{"compound": "AlBi3O6", "space_group": "R3, No. 146", "method": "optB86b-vdW", "remark": "doubtful", "harmonic average of the effective mass of holes over crystal directions [m₀]": 1.822}
{"compound": "ZrCuKS3", "space_group": "Cmcm, No. 63", "system": "+1% biaxial strain in the (100) plane", "method": "PBE", "maximum first-shell bond length around sulfur [Å]": 2.645, "strain along the (100) plane normal [%]": -0.272}
{"compound": "CdLi2GeO4", "space_group": "C2/m, No. 12", "method": "PBEsol", "V/N [Å3/atom]": 10.2, "measured": "CdLi2GeO4 (Pmn21): volume = 11.65 Å³/atom (diffraction)"}
{"compound": "GaCdMg", "space_group": "I-4m2, No. 119", "method": "SevenNet-0 (machine-learned potential)", "ΔEf [eV per atom]": 0.07}